{"formula": "Ba3Nb8O21", "sg": "P63/mcm", "xc": "r²SCAN", "remark": "the magnetic order is undecided", "net spin moment [μ_B/atom]": 0.09}
{"formula": "cubic Laves phase LaOs2", "xc": "r²SCAN", "mass density [g/cm³]": 14.98, "energy relative to competing phases [meV per atom]": 87, "cohesive energy E_c [eV/atom]": 6.75, "DOS at E_F [per eV per atom]": 1.07}
{"formula": "ZrNiP", "sg": "P63/mmc", "xc": "r²SCAN", "solar absorptance of a flat surface [%]": 52, "−ε′/ε″ (633 nm)": 0.00, "reflectivity at 633 nm [%]": 44, "reflectance difference between polarizations at 633 nm [points]": 6, "intermediate principal plasma energy normalized to the largest": 0.84}
{"formula": "TiIrBi", "sg": "F-43m", "xc": "r2SCAN+D4", "net spin moment [μ_B/atom]": 0.00}
{"formula": "sulvanite (Cu3VS4)", "xc": "HSE", "E_g^HSE06 [eV]": 2.03, "measured": "band gap = 1.55 eV (powder, optical spectroscopy)"}
{"formula": "HfTiN2", "sg": "R-3m", "xc": "isotropic Eliashberg theory in PBEsol", "T_c (isotropic Migdal–Eliashberg) [K]": 7.8}
{"formula": "Mg2RhAl", "sg": "F-43m", "xc": "GGA-PBEsol", "average volume per atom [Å3/atom]": 15.7}
{"formula": "FePS", "sg": "P21/c", "xc": "r²SCAN", "mass density [g/cm³]": 5.00, "energy relative to competing phases [meV per atom]": 122, "cohesive energy E_c [eV/atom]": 4.04, "measured": "density = 4.84 g/cm³ (arsenopyrite type, 298 K, X-ray density)"}
{"formula": "B4P4N4Se3", "sg": "Cm", "xc": "HSE", "computed band-gap energy [eV]": 2.94}
{"formula": "RaNbO3", "sg": "Pm-3m", "xc": "r²SCAN", "lowest principal value of ρ_e-ph at 300 K from the r2SCAN functional [uOhm cm]": 11.86, "ρ_max/ρ_min over crystal directions in r2SCAN": 1, "phonon contribution to the resistivity at 77 K (Ziman formula, r2SCAN meta-GGA) [uOhm cm]": 0.59, "phonon-limited temperature coefficient of resistivity α (r2SCAN, 300 K) [% per K]": 0.49, "τ_Drude (300 K, r2SCAN) [fs]": 19.9, "intraband plasma energy at the r2SCAN level [eV]": 4.55}
{"formula": "ScTiRuB2", "sg": "Pmc21", "xc": "GGA-PBEsol", "formation enthalpy [eV/atom]": -0.77}
{"formula": "Rb6OSe2", "sg": "P-3m1", "xc": "an optimally tuned hybrid (PBE-based)", "tuned short-range Fock exchange fraction α [%]": 24.2, "spread Ω of the Wannier function used in the optimal tuning [Å²]": 1.61}
{"formula": "MgZn2N2", "sg": "P-3m1", "xc": "r²SCAN", "formation enthalpy [eV/atom]": -0.32}
{"formula": "barium iodate", "sg": "R3", "xc": "r2SCAN, of the electrons alone, at long wavelengths", "refractive index": 1.819, "birefringence Δn": 0.161}
{"formula": "CdZnSeS", "sg": "Pmm2", "xc": "a calculation of effective masses (r2SCAN on HSE06's structure, without spin-orbit coupling)", "m_h* along the lightest direction [m₀]": 0.23, "largest principal effective mass of holes [m₀]": 4.16, "splitting between the top two valence bands at the VBM [eV]": 0.14, "minimum interband spacing to the next-higher band over near-edge electron states [eV]": 2.08, "minimum splitting between the top two valence bands near the VBM [eV]": 0.06, "r2SCAN mean effective mass m* of the heavier carrier type [m₀]": 0.53}
{"formula": "NaCl-type ThGe", "xc": "r2SCAN+rVV10", "mass density [g/cm³]": 9.04, "cohesive energy E_c [eV/atom]": 6.11, "DOS at E_F [per eV per atom]": 0.238, "measured": "density = 9.17 g/cm³ (theoretical)"}
{"formula": "Zr3Rh4", "sg": "R-3", "xc": "r²SCAN", "formation enthalpy [eV/atom]": -0.88}
{"formula": "YMgTl2", "sg": "Fm-3m", "xc": "GGA-PBE", "formation enthalpy [eV/atom]": -0.22}
{"formula": "lutetium monohydride", "sg": "P-3m1", "xc": "r²SCAN", "mass density [g/cm³]": 9.50, "energy relative to competing phases [meV per atom]": 51, "cohesive energy E_c [eV/atom]": 3.85, "DOS at E_F [per eV per atom]": 0.23}
{"formula": "LiCuO2", "sg": "C2/m", "case": "ISPIN = 1", "xc": "r2SCAN+U", "computed direct gap E_g^dir [eV]": 1.13}
{"formula": "Lu3N2", "sg": "R-3m", "xc": "r²SCAN", "computed band-gap energy [eV]": 0.00}
{"formula": "CaMg2", "sg": "Fd-3m", "xc": "r²SCAN", "mass density [g/cm³]": 1.73, "energy relative to competing phases [meV per atom]": -50, "cohesive energy E_c [eV/atom]": 1.96, "DOS at E_F [per eV per atom]": 0.60}
{"formula": "TlVO3", "sg": "R-3", "xc": "r2SCAN+rVV10", "largest principal effective mass of holes [m₀]": 1.54, "splitting between the top two valence bands at the VBM [eV]": 1.79, "minimum interband spacing to the next-higher band over near-edge electron states [eV]": 0.13, "minimum splitting between the top two valence bands near the VBM [eV]": 1.68, "magnitude of the exchange splitting of the conduction band edge [eV]": 0.00, "splitting between the spin-up and spin-down valence band maxima [eV]": 0.00}
{"formula": "Na3LuTiO5", "sg": "C2/m", "xc": "HSE", "remark": "without LO-TO splitting", "highest Γ-point phonon frequency [cm⁻¹]": 624}
{"formula": "trilithium niobate", "sg": "I-43m", "xc": "HSE", "computed band-gap energy [eV]": 5.50}
{"formula": "RbCu4Se3", "sg": "P4/mmm", "xc": "r2SCAN+rVV10", "mass density [g/cm³]": 6.09, "energy relative to competing phases [meV per atom]": 13, "cohesive energy E_c [eV/atom]": 3.63, "DOS at E_F [per eV per atom]": 0.37}
{"formula": "K2NaBi", "sg": "P63/mmc", "xc": "r2SCAN+rVV10", "average volume per atom [Å3/atom]": 38.7}
{"formula": "Cu2GaAlS4", "sg": "I-4", "xc": "r²SCAN", "remark": "without LO-TO splitting", "highest Γ-point phonon frequency [cm⁻¹]": 437}
{"formula": "half-Heusler HfIrSb", "sg": "F-43m", "xc": "r²SCAN", "average volume per atom [Å3/atom]": 20.8}
{"formula": "NaBP2O7", "sg": "Pcca", "xc": "r2SCAN+rVV10", "mass density [g/cm³]": 2.28, "energy relative to competing phases [meV per atom]": 51, "cohesive energy E_c [eV/atom]": 5.57}
{"formula": "KNaP2O6", "sg": "P1", "xc": "HSE", "computed direct gap E_g^dir [eV]": 7.05}
{"formula": "Na2LiPd3", "sg": "R-3m", "xc": "phonons alone in PBEsol, at 300 K", "electron mean free path at 300 K [nm]": 33.6}